HSE06 predicts that Ti₂NiPt [Pmm2] (at 2 GPa) has an atomic volume of 14.3 Å³ per atom.
SevenNet-0+D3(BJ) (machine-learned potential) gives Mg₂Hg₃Zn₂Te₇ [R3m] (under biaxial strain of -2.25% in the (101̄0) plane) an atomic volume of 31.8 Å³ per atom.
HSE06+D3(BJ) predicts that C₃H₆S [P2₁/c] (at 1.5 GPa) has a CBM effective mass of 2.80 m_0.
r2SCAN+D3(BJ)-ATM gives C₇H₅Br₂NO₂ [P1̄] (at 2 GPa) an atomic volume of 10.8 Å³ per atom. Experiment gives C7H5Br2NO2 (P-1) at ambient pressure a volume of 12.35 Å³/atom (293 K, diffraction).
PET-OMat-S (machine-learned potential) predicts that Ru8Ge [I4/mmm] (remark: without LO-TO splitting) has a maximum zone-center phonon frequency (no LO-TO splitting) of 233 1/cm.
HSE06 predicts that PNO [Cc] has an atomic volume of 12.8 Å³ per atom.
PBEsol gives Cu₂InMnSe₄ [I4̄2m] a length of lattice vector a of 5.663 Å, a c lattice constant of 11.26 Å, a density of 5.633 g/cm^3 and a mean nearest-neighbour distance of 2.418 Å.
PBEsol gives PuIr3B2 [P6/mmm] (+2.4% biaxial strain in the (0001) plane, other dimensions held) an electronic density of states near the Fermi level (within about 0.2 eV) of 1.088 states/eV per atom, a degree of spin polarisation around E_F of 88.50 %, a largest single-site spin moment (m_max) of 4.856 μ_B, an energy relative to the unstrained structure of 26.69 meV atom⁻¹ and a direction-averaged in-plane stress σ_ip (positive for tension) of 12.70 GPa.
r2SCAN predicts that Mg₆BiSbN [F4̄3m] has a length of lattice vector a of 8.936 Å, a density of 4.566 g/cm^3, a mean nearest-neighbour distance of 2.389 Å, a shortest Sb–X distance (X in the first shell) of 3.160 Å and a distance from Sb to its farthest first-shell neighbor of 3.160 Å.
HSE06 predicts that BiGa₃N₄ [Pmm2] has a theoretical bandgap of 0.00 eV.
r2SCAN gives MnPd₈ [I4/mmm] (under biaxial strain of -1% in the (110) plane) an electronic density of states near the Fermi level (within about 0.2 eV) of 0.867 states/eV per atom, a degree of spin polarisation around E_F of -28.61 %, a largest single-site spin moment (m_max) of 4.250 μ_B, an energy relative to the unstrained structure of 1.690 meV atom⁻¹ and a direction-averaged in-plane stress σ_ip (positive for tension) of -1.761 GPa.
r2SCAN predicts that Ta₂GaC [R3̄m] has a compression modulus of 196 GPa.
vdW-DF-cx gives MnIr₂In₄ [R3̄m] (remark: not the ground state) a magnetization M of 0.48 μ_B/atom.
HSE06 predicts that Sc5Ge3 [P63/mcm] (remark: doubtful: the average over energy may be far from the value at the Fermi level itself, and can even change the other way) has an electronic density of states near the Fermi level (within about 0.4 eV) of 0.420 states/eV per atom.
PBEsol predicts that Sc2CoGa [P4/mmm] has an electronic density of states near the Fermi level (within about 0.2 eV) of 0.533 states/eV per atom, a mean carrier speed at the Fermi energy of 3.935 10⁵ m/s, a degree of spin polarisation around E_F of 11.76 %, an arithmetic mean of the Voigt and Reuss shear moduli of 49.64 GPa, a Young's modulus E in the Hill approximation of 128.0 GPa and a c11 of 163.2 GPa.
PBEsol predicts that Sc2Pd3Ag [P4mm] (+2% biaxial strain in the (001) plane, other dimensions held) has an electronic density of states near the Fermi level (within about 0.2 eV) of 0.609 states/eV per atom, an energy relative to the unstrained structure of 10.31 meV atom⁻¹ and a direction-averaged in-plane stress σ_ip (positive for tension) of 4.859 GPa.
TM predicts that Hf₃NbC₂Si₂ [P3m1] (+4.5% uniaxial strain parallel to [11̄00]) has an electronic density of states near the Fermi level (within about 0.2 eV) of 0.414 states/eV per atom.
WC+SOC predicts that cubic Sc₃In has an electronic density of states near the Fermi level (within about 0.2 eV) of 1.843 states/eV per atom and a mean carrier speed at the Fermi energy of 1.748 10⁵ m/s.
PET-OMAD-S (machine-learned potential) gives HfMo₂Si₂C₅ [P3m1] an atomic volume of 12.4 Å³ per atom.
HSE06+D3 gives HfSn₂S₂Se₄ [Cm] a shortest Sn–X distance (X in the first shell) of 2.575 Å and a distance from Sn to its farthest first-shell neighbor of 2.737 Å.
PBEsol gives InMnGaBr₆ [P312] an E_f of -0.84 eV per atom.
HSE06 gives Zn₇S₃Te₄ [R3m] a theoretical smallest valence-to-conduction band gap at the same k-point of 1.265 eV.
EAM (force field) gives L12 TiCo₃ [Pm3̄m] (-0.75% uniaxial strain parallel to [111]) an energy relative to the unstrained structure of 0.499 meV atom⁻¹ and a uniaxial stress (+ tensile, − compressive) of -1.702 GPa.
PBEsol+SOC predicts that Pt₅Cu₃ [Cmmm] has a theoretical bandgap of 0.00 eV.